Computed values

rorisite (CaFCl) [P4/nmm, no. 129], +2.4% biaxial strain parallel to (001) by DD-r2SCANH => calculated band gap 9.2 eV
Co5Si6 [Immm, no. 71] by GGA-PBEsol => calculated band gap 0.0 eV
Ca2N2Br [C2/c], +1% biaxial strain in the (010) plane by r²SCAN => energy relative to the unstrained cell 1.005 meV/atom, mean in-plane stress, positive in tension 0.994 GPa
BaSn3S4 [Cmmm, no. 65] by AM05 => volume 27 Å³/atom
Ag2GeS3 [Cmc21, no. 36], -1.2% uniaxial deformation along [010] by PET-MAD-S 1.6 (machine-learned potential) => volume 22 Å³/atom; vs experiment: unstrained Ag2GeS3 (Cmc21): volume = 22.06 Å³/atom (diffraction)
Mg3RuPd2Sn3 [P-62m, no. 189] by TM (remark: doubtful) => density of states within about 0.2 eV of the Fermi level 0.491 states/eV per atom
RuCoNi2Al4 [Amm2] by PET-OMat-S (machine-learned potential) => shear modulus (Hill average) 89.00 GPa, Young's modulus (Hill average) 227.3 GPa, Poisson's ratio (Hill average) 0.277, longitudinal speed of sound in a polycrystal 6.672 km/s, transverse speed of sound in a polycrystal 3.706 km/s, elastic Debye temperature 531.8 K
PbHg3SeTe3 [Pmm2, no. 25] by r²SCAN => formation energy -0.2 eV/atom
ordered HgS0.5Te0.5 [R3m, no. 160] by rev-vdW-DF2 => density of states within about 0.2 eV of the Fermi level 0.098 states/eV per atom
Ti4CoNiAl5 [Pm, no. 6], -3% biaxial strain parallel to (010) by HSE06 => volume 15 Å³/atom
Sc2Co9Ga [P4/mmm] by r²SCAN => elastic constant C44 93.61 GPa, largest spin moment on one atom 1.587 μB
Ti3Nb2C4 [C2/m, no. 12], -3.6% biaxial strain parallel to (010) by r²SCAN => longest distance from Nb to its first shell of neighbours 2.157 Å, strain normal to the (010) plane 2.041 %
Ti2CrIr2CuGa2 [P-4m2, no. 115] by GGA-PBEsol => lattice constant a 4.257 Å, lattice constant c 6.043 Å, density 11.15 g/cm³, mean distance to the nearest neighbour 2.600 Å
Bi2Ga2Te3S3 [Pm, no. 6] by r2SCAN+rVV10 => formation energy -0.3 eV/atom
L12 ZrAl3 [Pm-3m] by GGA-PBEsol => bulk modulus 109 GPa
Cr3Pt13 [Amm2, no. 38] by GGA-PBEsol (remark: not the ground state) => net magnetic moment 0.4 μB/atom
Fe5Ni6Ge [C2/m, no. 12] by r²SCAN => density of states within about 0.4 eV of the Fermi level 0.599 states/eV per atom, spin polarisation near the Fermi level -49.76 %, largest spin moment on one atom 3.023 μB
Pt3Pd2In [Fddd], at 7.5 GPa by MACE-MPA-0 (machine-learned potential) => volume 16 Å³/atom
C10H10Br2N2 [P-1, no. 2], P = 1 GPa by HSE06+D3(BJ) => mean electron effective mass 1.82 m_e
Ta4N5 [I4/m, no. 87], -4.5% uniaxial deformation along [100] by GGA-PBEsol => volume 11 Å³/atom
LaZn2GeO [Cmcm, no. 63] by GGA-PBEsol (remark: doubtful: it relaxed to a cell whose proportions differ from the given one's by over 8%) => formation energy -1.0 eV/atom
BaZrTi2O7 [C2, no. 5] by revTPSS => calculated smallest direct gap 3.830 eV
ScGa2AlN4 [Pmm2, no. 25] by GGA-PBEsol => mean electron effective mass 0.29 m_e
Ti3HfCN3 [P4/mmm, no. 123] by GFN1-xTB (tight binding) => shear modulus (Hill average) 116.6 GPa, Young's modulus (Hill average) 297.8 GPa, elastic constant C11 426.5 GPa, elastic constant C12 142.9 GPa, elastic constant C13 120.1 GPa, elastic constant C33 388.0 GPa